Simulation summary

Task: estimate the GW (G₀W₀@r2SCAN) result for tetragonal VLaO4 (space group I41/a, tetragonal).
Answer: calculated band gap E_g 5.06 eV
Experiment gives VLaO4 (P21/c) an optical gap of 3.4 eV (roughly, from a Tauc plot that assumes an indirect gap, at room temperature, by diffuse reflectance, on a polycrystal).

Q: What does HSE06 hybrid DFT give for rhombohedral Hg7Se6Te (space group R3m, rhombohedral) (under an applied pressure of 1 GPa)?
A: The calculated band gap E_g is 0.00 eV.

Task: estimate the DFT (PBEsol) result for CaLuCuS3 (space group Cmcm) (on the lattice of CaScCuS3).
Answer: calculated band gap E_g 1.08 eV

Q: What does r2SCAN+rVV10 give for tetragonal Sn3In (space group I-42d, tetragonal)?
A: The calculated band gap E_g is 0.00 eV.

Task: estimate the M08-SO result for N-Nb2O5 (space group C2/m) (-3.6% biaxial strain in the (001) plane).
Answer: calculated band gap E_g 6.64 eV
Experiment gives unstrained Nb2O5 (amorphous) a band gap of 3.4 eV.

Q: What does HSE06 hybrid DFT give for Ir3CuAl4 (space group P4/mmm)?
A: The calculated band gap E_g is 0.00 eV.

Q: What does vdW-DF-C09 give for rhombohedral Pb7S3SeTe3 (space group R3m, rhombohedral) (-4.5% biaxial (10-10) strain at constant perpendicular cell length)?
A: The calculated band gap E_g is 0.00 eV.

Task: estimate the M11 result for trigonal Zn5HgS5Se (space group P3m1, trigonal) (-1.6% [0001] uniaxial strain).
Answer: calculated band gap E_g 6.74 eV

Task: estimate the HSE03 result for tetragonal Ru8Cr (space group I4/mmm, tetragonal).
Answer: calculated band gap E_g 0.00 eV

Task: estimate the DD-r2SCANH result for X2-Sc2SiO5 (under biaxial strain of +0.75% in the (001) plane).
Answer: calculated band gap E_g 7.49 eV

Q: What does vdW-DF2 give for Sn4S6TeSe (space group Pm) (on the lattice of W4S6TeSe)?
A: The calculated band gap E_g is 0.00 eV.

Task: estimate the HLE17 result for trigonal CdPb5Se3Te3 (space group P3m1, trigonal) (under biaxial strain of -3% in the (11-20) plane).
Answer: calculated band gap E_g 1.09 eV

Q: What does vdW-DF-cx give for trigonal V2O (space group P-3m1, trigonal)?
A: The calculated band gap E_g is 0.00 eV.

Q: What does r2SCAN-L give for cubic ordered Sr3Al0.5In0.5O (space group Fm-3m, cubic) (under biaxial strain of -1.5% in the (001) plane)?
A: The calculated band gap E_g is 0.00 eV.

Task: estimate the DFT-LDA result for VW3S4Se4 (space group Imm2).
Answer: calculated band gap E_g 0.00 eV

Task: estimate the HSE06 hybrid DFT result for orthorhombic Ni2PdPtFe4 (space group Cmmm, orthorhombic) (under an applied pressure of 2.5 GPa).
Answer: calculated band gap E_g 0.00 eV

Task: estimate the HSE06 hybrid DFT result for orthorhombic MgSiO3 perovskite.
Answer: calculated band gap E_g 7.97 eV
When MgSiO3 (enstatite, Pbca) is measured, the band gap is 8.8 eV (300 K, normal-incidence specular reflectance).

Task: estimate the LAK result for trigonal ordered In0.5Al0.5As (space group P3m1, trigonal) (under biaxial strain of -3% in the (11-20) plane).
Answer: calculated band gap E_g 1.42 eV

Q: What does LAK give for trigonal Hg5MgTe6 (space group P3m1, trigonal)?
A: The calculated band gap E_g is 0.00 eV.

Task: estimate the PBEsol+SOC result for B2 MnNi (space group Pm-3m, cubic) (under biaxial strain of +0.5% in the (001) plane).
Answer: calculated band gap E_g 0.00 eV
In experiments on unstrained MnNi (L1_0, P4/mmm), the band gap is 0 eV (a metal, no gap).

Task: estimate the HSE06 hybrid DFT result for Mg5Ag3 (space group Cmmm).
Answer: calculated band gap E_g 0.00 eV

Task: estimate the SCAN result for tetragonal NiRu2Nb (space group P4/mmm, tetragonal) (under biaxial strain of -3.6% in the (100) plane).
Answer: calculated band gap E_g 0.00 eV

Task: estimate the HSE06 hybrid DFT result for CdGeO3 (space group Pnma) (on the lattice of CdSnO3).
Answer: calculated band gap E_g 1.38 eV

Task: estimate the MS0 result for monoclinic NiPd5Ge4 (space group Pm, monoclinic) (+1.5% [100] uniaxial strain).
Answer: calculated band gap E_g 0.00 eV